Calculated properties

At the DFT (PBEsol) level, the (100) face of lautite (CuAsS) (17.1 Å slab) (remark: doubtful: the gap is so narrow that the bands may be crossed or inverted) shows a calculated E_g^dir of 0.117 eV.
At the rev-vdW-DF2 level, monoclinic yttrium scandium indium nitride YSc2In2N5 (space group #12) shows a calculated E_g^dir of 1.481 eV.
According to GLLB-SC, the (010) face of orthorhombic cadmium mercury zinc telluride CdHgZnTe3 (space group #44) (11.4 Å slab) has a calculated E_g^dir of 1.627 eV.
At the BLYP level, the (11-20) face of rhombohedral rhodium fluoride RhF3 (space group #167) (7.3 Å slab) (remark: doubtful: the gap is so narrow that the bands may be crossed or inverted) shows a calculated E_g^dir of 0.167 eV.
According to HSE06@PBE, the (11-20) face of rhombohedral potassium zinc phosphide K4ZnP2 (space group #166) (11.2 Å slab) has a calculated E_g^dir of 1.237 eV.
At the PBE+D3(BJ) level, As2SSe2 (space group Cm) shows a calculated E_g^dir of 0.842 eV.
Experiment gives Si0.2Ge0.8 (hexagonal (lonsdaleite, 2H) random alloy, P63/mmc) a band gap of 0.57 eV (nanostructure, 4 K, photoluminescence). According to HSE06@PBE, the (100) face of monoclinic Ge4Si (space group #12) (hydrogen-terminated film, 17.1 Å thick) has a calculated E_g^dir of 1.485 eV.
At the HSEsol level, an atomically thin sheet of trigonal platinum sulfide PtS2 (space group #164) (number of layers: 1) shows a calculated E_g^dir of 2.825 eV.
At the HSE06 hybrid DFT level, a film, in (001) orientation, of lead fluoride PbF2 (~8 Å thick) shows a calculated E_g^dir of 5.773 eV.
At the HSE06@PBE level, monoclinic Sn3S2Se4 (space group #12) shows a calculated E_g^dir of 1.802 eV.
Experiment gives bulk BiSb3Te6 (alloy, R-3m) a band gap of 0.17 eV (FTIR absorption edge). According to HSE06 hybrid DFT, an atomically thin sheet of monoclinic BiSb3Te6 (space group #6) (2-layer stack) has a calculated E_g^dir of 0.677 eV.
According to r2SCAN meta-GGA, O3-NaCoO2 (space group R-3m) has a calculated E_g^dir of 1.817 eV.
According to HSE06 hybrid DFT, the (100) face of orthorhombic Al3As2Sb (space group #44) (10.3 Å slab) has a calculated E_g^dir of 1.482 eV.
At the HSE03 level, a sheet of Ge3SSeTe (space group P3m1) (1 layer) shows a calculated E_g^dir of 0.739 eV.
Experiment gives bulk SnSe2 (P-3m1) a smallest direct gap of 1.62 eV (optical measurement). According to HSEsol, an atomically thin sheet of 1T-SnSe2 (space group #164) (3-layer stack) has a calculated E_g^dir of 1.515 eV.
At the HSE06@PBE level, trigonal GaBP2 (space group #156) shows a calculated E_g^dir of 1.768 eV.
According to DFT-LDA, the (11-20) face of trigonal aluminum gallium arsenide AlGa2As3 (space group #156) (8.0 Å slab) has a calculated E_g^dir of 1.393 eV.
According to HSE06@PBE, trigonal Pb3SSeTe (space group #156) has a calculated E_g^dir of 0.943 eV.
Measurements on bulk SiO2 (P42/mnm) find an optical gap of 8.75 eV (single crystal, 290 K, optical absorption threshold). At the HSE06@PBE level, the (10-10) face of rhombohedral SiO2 (space group #155) (9.3 Å slab) shows a calculated E_g^dir of 5.647 eV.
At the r2SCAN meta-GGA level, an atomically thin sheet of monoclinic NbAlN2Br2 (space group #6) (2-layer stack) shows a calculated E_g^dir of 2.116 eV.
At the rSCAN level, an atomically thin sheet of monoclinic SnGeBi4Te8 (space group #8) (2-layer stack) (remark: doubtful: the gap is so narrow that the bands may be crossed or inverted) shows a calculated E_g^dir of 0.104 eV.
According to HSE06@PBE, the (100) surface of Cs2InAlBr4Cl2 (space group I4/mmm) (11.9 Å film) (remark: doubtful: the cell's symmetry or starting geometry may have kept it from a lower structure) has a calculated E_g^dir of 2.254 eV.
In the lab, bulk ZnSe (wurtzite, P63mc) shows a band gap of 2.83 eV (300 K). At the HSE06+D3(BJ) level, the (10-10) surface of wurtzite ZnSe (space group P63mc) (3.5 Å film) shows a calculated E_g^dir of 3.282 eV.
According to PBEsol+D3(BJ), monoclinic Bi3SbS2Te4 (space group #8) has a calculated E_g^dir of 0.346 eV.
According to PBE+D3(BJ), rhombohedral cadmium zinc sulfide CdZnS2 (space group #160) has a calculated E_g^dir of 1.377 eV.
Experiment gives bulk C (diamond, Fd-3m) a smallest direct gap of 7.3 eV. According to r2SCAN meta-GGA, the (111) face of diamond (C) (hydrogen-terminated film, 12.3 Å thick) has a calculated E_g^dir of 3.155 eV.
At the DFT-LDA level, SnGeTe2 (space group Cm) shows a calculated E_g^dir of 0.215 eV.
As measured, bulk InTe (I4/mcm) has a band gap of 0.22 eV (polycrystal, optical absorption). According to PW91, the (110) face of monoclinic indium telluride InTe (space group #12) (8.3 Å slab) has a calculated E_g^dir of 0.828 eV.
In experiments on bulk BAs (F-43m), the smallest direct gap is 4.12 eV (298 K, ellipsometry). At the HSE06@PBE level, the (110) surface of cubic BAs (space group F-43m) (11.8 Å film) shows a calculated E_g^dir of 2.082 eV.
According to PBE0@PBE, the (110) face of tetragonal ZrSiO4 (space group #141) (9.4 Å slab) has a calculated E_g^dir of 7.161 eV.
At the DFT-LDA level, monoclinic Bi3SbTe6 (space group #8) (remark: doubtful: the gap is so narrow that the bands may be crossed or inverted) shows a calculated E_g^dir of 0.081 eV.
According to PW91, an atomically thin sheet of monoclinic tungsten molybdenum sulfide WMo2S6 (space group #8) (2-layer stack) has a calculated E_g^dir of 1.563 eV.